| Compound | Symmetry | Case | Functional | Remark | Result | experimental value |
|---|---|---|---|---|---|---|
| RbO3Cl (11-20) | No. 160 | 6.1 Å thick film | PBE | - | surface energy 0.11 J/m² | - |
| HfO2 (100) | No. 137 | 8.8 Å thick film | revPBE | - | theoretical band gap 3.11 eV | bulk HfO2 (monoclinic, P21/c): band gap 5.54 eV (single crystal, optical measurement quoted from earlier work) |
| ordered Sn0.5Ge0.5Se | No. 11 | freestanding sheet, 2-layer-thick film | rev-vdW-DF2 | - | electron affinity 4.12 eV | - |
| MnP-type IrSi | Pnma | (100) surface, 11.1 Å film | PBEsol | - | surface energy 2.86 J/m² | - |
| ZrPtGe2 | Pmn21 | - | PBE | - | density of states within about 0.2 eV of the Fermi level 0.410 states/eV per atom | - |
| InGaC3N6 | No. 161 | - | PBEsol | - | mean electronic relative permittivity 4.386; long-wavelength refractive index (mean over directions) 2.094; birefringence (extraordinary less ordinary index) 0.685 | - |
| ilmenite-type NiTiO3 (0001) | - | 13.6 Å thick film | SevenNet-l3i5 (machine-learned potential) | - | surface energy 1.72 J/m² | - |
| Tl | No. 229 | - | MACE-MPA-0 (machine-learned potential) | - | bulk modulus 21 GPa | Tl (P63/mmc): bulk modulus 36.6 GPa (isothermal) |
| cubic GeTe (100) | - | 12.0 Å thick film | RPBE | doubtful: it includes the strain energy of another functional's geometry | surface energy 0.01 J/m² | - |
| TiCuSb | P63/mmc | Nb substituting for Ti, 1 in 12 | PBE | - | substitution energy 0.64 eV | - |
| YScInN3 | No. 107 | neutral nitrogen vacancy (next to 1 In, 4 Sc and 1 Y), simulation box of 30 atoms | vdW-DF-cx | doubtful | net spin moment of the cell 0.147 μB; largest spin moment on one atom 0.025 μB | - |
| ordered In0.2Al0.8Sb (100) | No. 44 | 4.5 Å thick film | PET-OMat-S (machine-learned potential) | - | surface energy 0.42 J/m² | - |
| MoSeTe | - | neutral tellurium on the selenium site (site 1 of 2) in a sheet, simulation box of 36 atoms | HSE06@PBE | doubtful | electron affinity 4.62 eV | - |
| ordered GaTe0.125Se0.375S0.5 | - | freestanding sheet | HSE06@PBE | doubtful | electron affinity 3.30 eV | - |
| ordered Sn0.75Ge0.25Te0.5Se0.5 | No. 8 | - | WC | doubtful: it includes the strain energy of another functional's geometry | energy of mixing from Sn3GeTe4 and Sn3GeSe4 in the R3m structure 16.85 meV/atom | - |
| cubic PdSe2 (010) | - | 6.3 Å thick film | PBEsol | - | density of states within about 0.2 eV of the Fermi level 0.262 states/eV per atom | - |
| WTeSe | No. 12 | - | PET-MAD-S 1.6+D3(BJ) (machine-learned potential) | - | volume 23.2 Å³ per atom | - |
| CdZnS2 | P-4m2 | - | PBEsol | - | lattice constant a 3.932 Å; lattice constant c 5.659 Å; density 4.592 g/cm³; mean distance to the nearest neighbour 2.382 Å; mean distance from S to its 4 nearest neighbours 2.425 Å | - |
| NbMo (100) | No. 65 | 4.8 Å thick film | PBE | - | density of states within about 0.2 eV of the Fermi level 1.493 states/eV per atom | - |
| rhombohedral NaNbO3 (11-20) | No. 161 | 8.1 Å thick film | MACE-MPA-0 (machine-learned potential) | - | surface energy 0.83 J/m² | - |
| Na2LiN3O6 | No. 8 | neutral oxygen vacancy (site 1 of 2), simulation box of 24 atoms | HSE06@PBE | doubtful | theoretical widest gap near the Fermi level 2.607 eV | - |
| beta-BaZn2As2 (101) | No. 139 | 7.8 Å thick film | PBEsol | - | surface energy 0.63 J/m² | - |
| cinnabar-type CdTe (10-10) | - | 5.2 Å thick film | PBE | doubtful: it includes the strain energy of another functional's geometry | surface energy 0.20 J/m² | - |
| C15 ZrMo2 | Fd-3m | Mn substituting for Mo, 1 in 16 | PET-OMat-S (machine-learned potential) | - | substitution energy 0.05 eV | - |
| K2BiNbO6 | No. 225 | - | revTPSS | - | mean electron effective mass 0.24 electron masses | - |
| LiCoOSe | No. 160 | - | PBEsol | - | volume 12.3 Å³ per atom | - |
| 2H-GaP | - | neutral gallium vacancy, simulation box of 36 atoms | PBEsol | - | mean outward shift of the defect site's first shell of neighbours -0.184 Å; largest shift of a host atom 0.235 Å | - |
| rock-salt LiBr (001) | - | 8.3 Å thick film | HSE06@PBE | - | ionization potential 7.39 eV | - |
| rock-salt SnSe | Fm-3m | (110) surface, 10.5 Å film | PBEsol | - | work function 4.21 eV | SnSe (Pnma): work function 3.9 eV |
| Nb2CN (11-20) | No. 156 | 9.8 Å thick film | PBE | - | work function 3.88 eV | - |
| Cd4SSe3 | P3m1 | neutral S interstitial, 32-atom cell | r²SCAN+rVV10 | - | theoretical widest gap near the Fermi level 0.867 eV; theoretical gap between filled and empty levels 0.867 eV | - |
| In2Ga4AlSb7 | R3m | - | PBE | - | theoretical gap between filled and empty levels 0.000 eV | - |